NbHfO₄ in P4̄m2, No. 115 by SevenNet-0 (machine-learned potential) → volume 11.2 Å³ per atom
Hf$_{7}$Si$_{8}$Ta in No. 47 by GGA-PBE → density of states within about 0.4 eV of the Fermi level 0.502 states/eV per atom
Pb$_{2}$STe in No. 166 by GGA-PBE → lowest optical phonon at the zone centre (negative if imaginary) 19.02 cm⁻¹
BaAl2HfO6 in P4/mmm, at 2.5 GPa by r²SCAN → electron effective mass 0.57 electron masses
MoCo3 in Pm-3m by GGA-PBEsol → density 10.20 g/cm³, mean distance to the nearest neighbour 2.504 Å, lattice constant a 3.541 Å, mean distance from the Mo site to its 12 nearest neighbours 2.504 Å
NbS$_{5}$V in No. 31 by r²SCAN (remark: doubtful: it relaxed to a cell whose proportions differ from the given one's by over 8%) → electron effective mass 1.26 electron masses
Ta in No. 225 by PET-OMat-S (machine-learned potential) → volume 18.9 Å³ per atom; vs lab value: Ta (P-421m): volume 18.34 Å³/atom (diffraction)
LiAlS2 in P3m1 by PET-OMat-S (machine-learned potential) → elastic constant C44 15.17 GPa, Poisson's ratio (Hill average) 0.282, longitudinal speed of sound in a polycrystal 5.838 km/s, transverse speed of sound in a polycrystal 3.216 km/s, elastic Debye temperature 392.4 K